Simulation summary

- Mo3TiC4 (Cmmm): PBEsol density of states within about 0.2 eV of the Fermi level 0.497 states/eV per atom, shear modulus (Hill average) 201.6 GPa, Young's modulus (Hill average) 504.9 GPa, Poisson's ratio (Hill average) 0.252, longitudinal speed of sound in a polycrystal 8.759 km/s, transverse speed of sound in a polycrystal 5.043 km/s
- orthorhombic MoHf (#67), in the unit cell of TiMo: rSCAN density of states within about 0.2 eV of the Fermi level 0.963 states/eV per atom, mean Fermi velocity 4.469 10⁵ m/s
- NaTlCdS2 (C2/m): r2SCAN+SOC volume 26 Å³ per atom
- tetragonal Hg4MgS5 (#119): HISS electron effective mass 0.13 electron masses
- HfNb2Ru3 (P4/mmm): LAK density of states within about 0.2 eV of the Fermi level 1.103 states/eV per atom
- monoclinic Cd2ZnPt6Rh3 (#12): vdW-DF2 volume 17 Å³ per atom
- rhombohedral FeLu2KSe6 (#148): r²SCAN formation energy -1.1 eV per atom
- orthorhombic Al4P2AsSb (#38), under biaxial strain of +0.75% in the (001) plane: HSE06 calculated band gap 1.2 eV
- rhombohedral HgAsP (#160): PBEsol lowest optical phonon at the zone centre (negative if imaginary) 19.42 cm⁻¹
- CaCl2 (Fm-3m): PBEsol highest zone-centre vibration of the computed cell 194.3 cm⁻¹
- tetragonal SnIrCoTi (#119): RPA@r2SCAN formation energy -0.5 eV per atom
- In4PAsSb2 (Pmm2): PET-OMat-S (machine-learned potential) (remark: without LO-TO splitting) highest zone-center phonon 265 cm⁻¹
- rhombohedral Zn4SSeTe2 (#160): MACE-MPA-0 (machine-learned potential) lowest optical phonon at the zone centre (negative if imaginary) 32.29 cm⁻¹
- trigonal In4P2AsSb (#156), pressure: 4 GPa: LDA lowest optical phonon at the zone centre (negative if imaginary) 23.85 cm⁻¹
- SbSI (C2/m): rVV10 volume 31 Å³ per atom; vs experiment: SbSI (Pnma): volume 29.73 Å³/atom (diffraction)
- YRhAuCu (Pmmm): HSE06 (remark: without LO-TO splitting) highest zone-center phonon 198 cm⁻¹